Computed values

In the lab, undoped Cu3AsS4 (Pmn21) shows a band gap of 1.24 eV. We ran Hartree-Fock on the Sb_Cu defect (site 1 of 2) in Cu3AsS4 (space group Pmn21) (1 of 12 replaced) and found that its theoretical largest eigenvalue gap in the neighborhood of the Fermi level is 6.581 eV and its theoretical energy separation between the highest filled and lowest empty states is 6.581 eV.
We ran DFT-HSE06 on the V_S (q = 0) defect in Li2SO4 (space group Cmcm) (42 atoms per supercell) and found that its theoretical largest eigenvalue gap in the neighborhood of the Fermi level is 5.523 eV and its theoretical energy separation between the highest filled and lowest empty states is 5.523 eV.
When Ba2BiTaO6 (R-3) is measured, the band gap is 3.2 eV (film, 40 nm, optical absorption). When the Pt_Bi defect in Ba2BiTaO6 (space group R-3) (1 of 4 replaced) is calculated with LC-ωPBE (remark: doubtful), the theoretical largest eigenvalue gap in the neighborhood of the Fermi level is 2.197 eV.
When the Sb_P (q = 0) defect (site 2 of 2) in Ga7P2As2Sb3 (space group Cm) (28 atoms per supercell) is calculated with HSEsol+SOC, the theoretical largest eigenvalue gap in the neighborhood of the Fermi level is 0.571 eV and the theoretical energy separation between the highest filled and lowest empty states is 0.571 eV.
We ran r2SCAN+rVV10 on the V_O (q = 0) defect in Ba3NiN2O (space group P4/mmm) (28 atoms per supercell) (remark: doubtful: the moment doesn't fit the electron count, so bands are partly filled on this k-mesh) and found that its theoretical largest eigenvalue gap in the neighborhood of the Fermi level is 0.285 eV and its theoretical energy separation between the highest filled and lowest empty states is 0.000 eV.
When a neutral Cd-on-Zn antisite (site 3 of 5) in CdZn5SeTe5 (space group Cm) (36-atom cell) is calculated with WC, the theoretical largest eigenvalue gap in the neighborhood of the Fermi level is 0.927 eV and the theoretical energy separation between the highest filled and lowest empty states is 0.927 eV.
When the V_Ru (q = 0) defect in TiRuO3 (space group R-3) (40 atoms per supercell) is calculated with r2SCAN+D3(BJ)-ATM, the theoretical largest eigenvalue gap in the neighborhood of the Fermi level is 0.394 eV and the theoretical energy separation between the highest filled and lowest empty states is 0.000 eV.
When Cs2BaThS4 (space group P2/m) is calculated with DFT-r2SCAN, the theoretical largest eigenvalue gap in the neighborhood of the Fermi level is 2.530 eV and the theoretical energy separation between the highest filled and lowest empty states is 2.530 eV.
In the lab, MgTe (zincblende, F-43m) shows a band gap of 3.4 eV (direct, low temperature). We ran HSE12 on MgTe (space group R3m) and found that its theoretical largest eigenvalue gap in the neighborhood of the Fermi level is 3.598 eV and its theoretical energy separation between the highest filled and lowest empty states is 3.598 eV.
We ran HSE06+D3(BJ) on the V_S (q = 0) defect (site 4 of 4) in Hf2PtS4Se2 (space group P3m1) (36 atoms per supercell) (remark: doubtful: a hybrid seldom loses a moment, so this one has probably kept a false state from its start) and found that its theoretical largest eigenvalue gap in the neighborhood of the Fermi level is 0.691 eV, its net spin magnetization integrated over the cell is 0.000 Bohr magnetons and its highest spin magnetic moment among all atomic sites is 0.042 Bohr magnetons.
We ran DFT-HSE06 on the Au_Cd defect in AgCuCdGeSe4 (space group I-4) (1 of 4 replaced) and found that its theoretical largest eigenvalue gap in the neighborhood of the Fermi level is 0.703 eV and its theoretical energy separation between the highest filled and lowest empty states is 0.000 eV.
We ran DFT-PBEsol on the Sb_Bi defect in LiBaBi (space group P63/mmc) (1 of 8 replaced) and found that its theoretical largest eigenvalue gap in the neighborhood of the Fermi level is 0.446 eV and its theoretical energy separation between the highest filled and lowest empty states is 0.446 eV.
We ran mBEEF on the Ti_V defect (site 2 of 2) in YInV2O8 (space group I-4m2) (1 of 8 replaced) and found that its theoretical largest eigenvalue gap in the neighborhood of the Fermi level is 2.948 eV and its theoretical energy separation between the highest filled and lowest empty states is 0.135 eV.
We ran r2SCANh on LiH3NI (space group P21) and found that its theoretical largest eigenvalue gap in the neighborhood of the Fermi level is 5.321 eV and its theoretical energy separation between the highest filled and lowest empty states is 5.321 eV.
When undoped TeO3 (VF3-type rhombohedral (phase I, beta-TeO3), R-3c) is measured, the band gap is 3.25 eV (powder). We ran DFT-HSE06 on the P_O defect in β-TeO3 (1 of 24 replaced) and found that its theoretical largest eigenvalue gap in the neighborhood of the Fermi level is 0.645 eV, its theoretical energy separation between the highest filled and lowest empty states is 0.502 eV, its net spin magnetization integrated over the cell is 1 Bohr magnetons and its highest spin magnetic moment among all atomic sites is 0.155 Bohr magnetons.
When undoped MgO (rocksalt, Fm-3m) is measured, the band gap is 7.5 eV (direct). We ran RS-DDH on the Ca_Mg defect in MgO (space group Fm-3m) (1 of 27 replaced) and found that its theoretical largest eigenvalue gap in the neighborhood of the Fermi level is 7.750 eV and its theoretical energy separation between the highest filled and lowest empty states is 7.750 eV.
When the Br_I defect (2-fold site) in Cs2CaI4 (space group I4/mmm) (1 of 20 replaced) is calculated with r2SCAN+D3(BJ)-ATM, the theoretical largest eigenvalue gap in the neighborhood of the Fermi level is 4.199 eV and the theoretical energy separation between the highest filled and lowest empty states is 4.199 eV.
When the Ge_B defect in Ca3BSbO3 (space group P63/mmc) (1 of 6 replaced) is calculated with M06-SX, the theoretical largest eigenvalue gap in the neighborhood of the Fermi level is 1.764 eV, the theoretical energy separation between the highest filled and lowest empty states is 0.842 eV, the net spin magnetization integrated over the cell is 1 Bohr magnetons and the highest spin magnetic moment among all atomic sites is 0.239 Bohr magnetons.
When CdHg2Te3 (space group I-4m2) is calculated with DFT-HSE06, the theoretical largest eigenvalue gap in the neighborhood of the Fermi level is 0.399 eV and the theoretical energy separation between the highest filled and lowest empty states is 0.399 eV.
We ran evGW@r2SCAN on the Zn_i (q = 0) defect in Cu2ZnSnS4 (space group P-42c) (32 atoms per supercell) and found that its theoretical largest eigenvalue gap in the neighborhood of the Fermi level is 0.517 eV and its theoretical energy separation between the highest filled and lowest empty states is 0.517 eV.
We ran DFT-HSE06 on SrBeSbH (space group P3m1) and found that its theoretical largest eigenvalue gap in the neighborhood of the Fermi level is 2.013 eV and its theoretical energy separation between the highest filled and lowest empty states is 2.013 eV.
We ran DFT-HSE06 on a neutral He interstitial in K3Cu3P2 (space group R-3m) (32-atom cell) and found that its theoretical largest eigenvalue gap in the neighborhood of the Fermi level is 2.094 eV and its theoretical energy separation between the highest filled and lowest empty states is 2.094 eV.
In the lab, GaSe (P63/mmc) shows a band gap of 2.0 eV. We ran BEEF-vdW on β-GaSe (space group P63/mmc) and found that its theoretical largest eigenvalue gap in the neighborhood of the Fermi level is 1.042 eV and its theoretical energy separation between the highest filled and lowest empty states is 1.042 eV.
When the As_Se defect in Ag2TeS2Se (space group Cmc21) (1 of 4 replaced) is calculated with DFT-HSE06, the theoretical largest eigenvalue gap in the neighborhood of the Fermi level is 1.248 eV and the theoretical energy separation between the highest filled and lowest empty states is 0.000 eV.
When a sheet of Th2S2SeH2 is calculated with DFT-HSE06, the theoretical largest eigenvalue gap in the neighborhood of the Fermi level is 3.684 eV and the theoretical energy separation between the highest filled and lowest empty states is 3.684 eV.
In the lab, undoped H6PNO4 (I-42d) shows an optical gap of 6.8 eV (approximate one-photon absorption edge). When the Sb_P defect in ADP (H6PNO4) (space group I-42d) (1 of 4 replaced) is calculated with DD-RSH-CAM, the theoretical largest eigenvalue gap in the neighborhood of the Fermi level is 8.666 eV and the theoretical energy separation between the highest filled and lowest empty states is 8.666 eV.
We ran DFT-r2SCAN on a neutral Au vacancy (site 2 of 2) in AuBiO2 (space group C2/m) (32-atom cell) and found that its theoretical largest eigenvalue gap in the neighborhood of the Fermi level is 1.553 eV and its theoretical energy separation between the highest filled and lowest empty states is 0.000 eV.
When the H_O defect (2-fold site) in Rb3NaW2O8 (space group P-3m1) (1 of 16 replaced) is calculated with DFT-HSE06, the theoretical largest eigenvalue gap in the neighborhood of the Fermi level is 3.486 eV, the theoretical energy separation between the highest filled and lowest empty states is 2.135 eV, the net spin magnetization integrated over the cell is 1 Bohr magnetons and the highest spin magnetic moment among all atomic sites is 0.277 Bohr magnetons.
As measured, Cs2AgBiBr6 (Fm-3m) has a band gap of 2.3 eV (cubic double perovskite, powder, UV-Vis absorption). When Cs2AgBiBr6 (space group Fm-3m) is calculated with DFT-r2SCAN, the theoretical largest eigenvalue gap in the neighborhood of the Fermi level is 1.653 eV and the theoretical energy separation between the highest filled and lowest empty states is 1.653 eV.
When N substituting for O (next to 2 Si) in V2Si2O7 (space group Fd-3m) (1 in 28) is calculated with DFT-HSE06, the theoretical largest eigenvalue gap in the neighborhood of the Fermi level is 2.145 eV, the theoretical energy separation between the highest filled and lowest empty states is 2.145 eV, the net spin magnetization integrated over the cell is 15 Bohr magnetons and the highest spin magnetic moment among all atomic sites is 1.695 Bohr magnetons.
Experimentally, undoped Bi2Te2Se (kawazulite, rhombohedral tetradymite-type, R-3m) has a band gap of 0.28 eV (295 K, infrared transmission). We ran DFT (LDA) on the C_Se defect in tetradymite-type Bi2Te2Se (1 of 7 replaced) and found that its theoretical largest eigenvalue gap in the neighborhood of the Fermi level is 0.277 eV and its theoretical energy separation between the highest filled and lowest empty states is 0.000 eV.
As measured, undoped KV3O8 (P21/m) has a band gap of 1.91 eV (powder, diffuse reflectance). When the Ba_K defect in KV3O8 (space group P21/m) (1 of 4 replaced) is calculated with r2SCAN+D3(BJ), the theoretical largest eigenvalue gap in the neighborhood of the Fermi level is 2.081 eV and the theoretical energy separation between the highest filled and lowest empty states is 0.198 eV.